Computed values

At the HSE06+BSE level, rock-salt SrO (space group Fm-3m) (-2.4% biaxial strain in the (110) plane) shows a refractive index at 589 nm including excitonic effects of 2.080. When unstrained SrO (Fm-3m) is measured, the refractive index is 1.802 (long-wavelength limit, n infinity).
According to rVV10, Hf4SSe7 (space group P3m1) has a calculated minimum direct band gap of 1.201 eV.
According to r2SCAN, SnPb3 (space group R3m) has an elastic stiffness constant C33 of 53.56 GPa, an elastic stiffness constant C44 of 10.85 GPa, a largest normal-mode wavenumber at the simulation cell's Brillouin-zone center of 142.3 1/cm, a Poisson's ratio (Voigt–Reuss–Hill average) of 0.331, a longitudinal wave velocity of the polycrystalline aggregate of 2.520 km/s and a v_t (polycrystal) of 1.266 km/s.
At the r2SCAN level, AuZn5 (space group P-62m) (10 GPa) (remark: without LO-TO splitting) shows a top zone-centre optical mode of 241 1/cm.
According to r2SCAN, B2 IrAl (space group Pm-3m) (+2.25% biaxial strain in the (110) plane, other dimensions held) (remark: without LO-TO splitting) has a top zone-centre optical mode of 280 1/cm.
At the LDA level, Ga6ScAlO12 (space group R-3) (remark: doubtful: it includes the strain energy of another functional's geometry) shows an E_form of -2.44 eV atom⁻¹.
According to rev-vdW-DF2, VRuPtAu (space group Pmmm) has a mean atomic volume of 14.8 A^3/atom.
At the optB88-vdW level, GaSb3STe5 (space group R3m) shows an E_form of -0.19 eV atom⁻¹.
At the SG4 level, LiSrP (space group P-6m2) shows a softest optical mode frequency at q = 0 (negative if unstable) of 130.9 1/cm.
At the Stillinger-Weber (force field) level, Cd4ZnSTe4 (space group R3m) ((11-20) in-plane biaxial strain of -1%) shows a strain energy E_s of 1.699 meV atom⁻¹ and an average of the two in-plane principal stresses (tension taken as positive) of -0.890 GPa.
At the r2SCAN level, ScIn2AlN4 (space group R-3m) shows a mean atomic volume of 11.3 A^3/atom.
At the SevenNet-0+D3(BJ) (machine-learned potential) level, TlBiCl6 (space group P312) shows a G_H of 4.94 GPa, an aggregate Young's modulus Y (VRH) of 13.00 GPa, an elastic stiffness constant C11 of 24.99 GPa, an elastic stiffness constant C12 of 12.41 GPa, an elastic stiffness constant C13 of 4.04 GPa and an elastic stiffness constant C33 of 18.66 GPa.
According to LDA, Sr2IrH5 (space group I4mm) has a mean atomic volume of 13.1 A^3/atom.
According to r2SCAN, HgCd4STe4 (space group R3m) ((0001) in-plane biaxial strain of -0.8%) has an a-axis lattice constant of 4.511 angstrom, a c lattice constant of 56.00 angstrom, a ρ of 6.022 g/cm3, an avg. NN distance r_NN of 2.741 angstrom, a smallest first-neighbour distance of mercury of 2.809 angstrom and a longest center-to-vertex distance in the Hg coordination polyhedron of 2.821 angstrom.
According to PBEsol, Hg4CdS5 (space group R3m) (remark: doubtful) has a lattice thermal conductivity at 300 K, averaged over x, y and z of 1.401 W/m-K, a lattice contribution to the c-axis thermal conductivity at 300 K of 1.027 W/m-K and an isotopically pure lattice thermal conductivity κ_pure at 300 K, averaged over x, y and z of 1.409 W/m-K.
At the LDA level, HfTaCu (space group P4/mmm) shows a density of states within about 0.2 eV of the Fermi energy of 0.996 states/eV per atom.
According to HSE06, FrK3Cl4 (space group Cmmm) has a mean atomic volume of 35.7 A^3/atom.
At the rVV10 level, MgPb3SnS5 (space group R3m) (remark: doubtful: the gap is so narrow that the bands may be crossed or inverted) shows a calculated bandgap of 0.12 eV.
According to PBEsol, YScCu2Ga2 (space group P-3m1) (3 GPa) has a mean atomic volume of 16.8 A^3/atom.
At the PET-MAD-S 1.6 (machine-learned potential) level, Sr2GeN2F2 (space group P-3m1) shows an E_form of -2.01 eV atom⁻¹.
At the TM level, CaTiO3 (space group R-3) shows a mean atomic volume of 12.2 A^3/atom. Experimentally, CaTiO3 (Pnma) has a volume of 11.18 Å³/atom (298 K, diffraction).
According to r2SCAN, ZnCd2Se3 (space group P3m1) (-3% uniaxial strain along [0001], other dimensions held) has a calculated bandgap of 1.23 eV. Measurements on unstrained ZnCd2Se3 (alloy, P63mc) find a band gap of 1.99 eV (295 K, photoluminescence).
According to r2SCAN+D3(BJ), CaAgBi (space group F-43m) has an E_form of -0.63 eV atom⁻¹.
At the optB88-vdW level, Sr2SeI2 (space group P-3m1) shows an average electron effective mass of 0.57 m₀.